DFT results

crystal  space group  experiment  method  remark  result
orthorhombic HfNb<sub>2</sub>TiSi<sub>8</sub>  Amm2, #38  -  MACE-MPA-0 (machine-learned potential)  -  shear modulus (Hill average) 94.46 GPa; Young's modulus (Hill average) 238.2 GPa
beta-GaN  -  C11 = 285 GPa (4.7 K, picosecond acoustics); GaN (F-43m): Young's modulus = 293 GPa (film, Berkovich nanoindentation), C12 = 149 GPa (film, 515 nm, 295 K, surface Brillouin scattering), C44 = 157.7 GPa (film, 515 nm, 295 K, surface Brillouin scattering); GaN (wurtzite, P63mc): shear modulus = 121 GPa (single crystal, indentation)  optB86b-vdW  -  shear modulus (Hill average) 104.5 GPa; Young's modulus (Hill average) 262.8 GPa; elastic constant C11 262.2 GPa; elastic constant C12 140.2 GPa; elastic constant C44 149.7 GPa
cubic Ti<sub>3</sub>Cu  Pm-3n, #223  -  PBEsol  -  shear modulus (Hill average) 59.17 GPa; Young's modulus (Hill average) 154.7 GPa; elastic constant C11 238.2 GPa; elastic constant C12 81.57 GPa; elastic constant C44 49.00 GPa; Poisson's ratio (Hill average) 0.307
rhombohedral PrY  R-3m, #166  -  PET-OMat-S (machine-learned potential)  not the ground state  shear modulus (Hill average) 17.96 GPa; Young's modulus (Hill average) 45.81 GPa; elastic constant C11 63.05 GPa; elastic constant C12 23.00 GPa; elastic constant C13 17.80 GPa; elastic constant C33 62.48 GPa
RuCo2PdSi8  P2/m  -  MACE-MPA-0 (machine-learned potential)  -  shear modulus (Hill average) 35.57 GPa; Young's modulus (Hill average) 99.62 GPa; Poisson's ratio (Hill average) 0.400; longitudinal speed of sound in a polycrystal 6.333 km/s; transverse speed of sound in a polycrystal 2.582 km/s; elastic Debye temperature 358.8 K
monoclinic ScBSb<sub>2</sub>  Cm, #8  -  MACE-MPA-0 (machine-learned potential)  -  shear modulus (Hill average) 21.52 GPa; Young's modulus (Hill average) 55.21 GPa
Hf5Al2C3  R-3m  -  SevenNet-l3i5 (machine-learned potential)  -  shear modulus (Hill average) 73.51 GPa; Young's modulus (Hill average) 187.9 GPa; elastic constant C11 254.3 GPa; elastic constant C12 100.6 GPa; elastic constant C13 90.62 GPa; elastic constant C33 208.1 GPa
cubic Al  Fm-3m, #225  shear modulus = 26 GPa (fcc), Young's modulus = 70 GPa (bulk), C11 = 106.8 GPa (fcc, 298 K), C12 = 61.3 GPa (fcc), C44 = 28.2 GPa (300 K), Poisson's ratio = 0.345 (isotropic)  CHGNet 0.3.0 (machine-learned potential)  -  shear modulus (Hill average) 9.39 GPa; Young's modulus (Hill average) 26.55 GPa; elastic constant C11 60.55 GPa; elastic constant C12 46.57 GPa; elastic constant C44 11.44 GPa; Poisson's ratio (Hill average) 0.414
tetragonal ordered Ge<sub>0.25</sub>Si<sub>0.75</sub>  P-4m2, #115  -  PET-MAD-S 1.6 (machine-learned potential)  -  shear modulus (Hill average) 52.02 GPa; Young's modulus (Hill average) 129.1 GPa; elastic constant C11 160.2 GPa; elastic constant C12 31.69 GPa; elastic constant C13 57.92 GPa; elastic constant C33 132.6 GPa
cubic ordered Sc<sub>0.25</sub>In<sub>0.75</sub>N  Pm-3m, #221  -  PET-OMat-S (machine-learned potential)  -  shear modulus (Hill average) 98.83 GPa; Young's modulus (Hill average) 246.9 GPa; elastic constant C11 260.6 GPa; elastic constant C12 115.8 GPa; elastic constant C44 121.7 GPa
hexagonal ordered Si<sub>0.5</sub>Ge<sub>0.5</sub>  P6<sub>3</sub>/mmc, #194  -  PET-OMat-S (machine-learned potential)  -  shear modulus (Hill average) 14.36 GPa; Young's modulus (Hill average) 39.83 GPa; energy relative to the Pmma structure 371.4 meV/atom; Poisson's ratio (Hill average) 0.387; longitudinal speed of sound in a polycrystal 4.144 km/s; transverse speed of sound in a polycrystal 1.778 km/s
monoclinic RhCoIr<sub>2</sub>  C2/m, #12  -  SevenNet-l3i5 (machine-learned potential)  not the ground state  shear modulus (Hill average) 109.5 GPa; Young's modulus (Hill average) 291.9 GPa; Poisson's ratio (Hill average) 0.333; longitudinal speed of sound in a polycrystal 5.135 km/s; transverse speed of sound in a polycrystal 2.571 km/s; elastic Debye temperature 358.9 K
diamond cubic Si  Fd-3m  shear modulus = 67 GPa (polycrystal, 298 K), Young's modulus = 160 GPa (diamond), C11 = 166 GPa (cubic, single crystal, 298 K), C12 = 63.9 GPa (cubic, single crystal, 298 K), C44 = 79.6 GPa (single crystal, 298 K, adiabatic)  r2SCAN  -  shear modulus (Hill average) 68.57 GPa; Young's modulus (Hill average) 166.5 GPa; elastic constant C11 167.8 GPa; elastic constant C12 61.53 GPa; elastic constant C44 81.33 GPa
tetragonal LiBeP  P4/nmm, #129  -  PET-OMat-S (machine-learned potential)  -  shear modulus (Hill average) 45.62 GPa; Young's modulus (Hill average) 108.8 GPa; elastic constant C11 165.1 GPa; elastic constant C12 2.85 GPa; elastic constant C13 20.74 GPa; elastic constant C33 114.8 GPa
tetragonal In<sub>2</sub>AlP<sub>2</sub>As  I-4m2, #119  -  GFN1-xTB (tight binding)  -  shear modulus (Hill average) 22.71 GPa; Young's modulus (Hill average) 61.08 GPa; elastic constant C11 103.9 GPa; elastic constant C12 40.78 GPa; elastic constant C13 55.01 GPa; elastic constant C33 81.29 GPa
SnSiO4  P-3m1  -  PBEsol  -  shear modulus (Hill average) 24.80 GPa; Young's modulus (Hill average) 68.84 GPa; elastic constant C11 131.0 GPa; elastic constant C12 73.12 GPa; elastic constant C13 79.69 GPa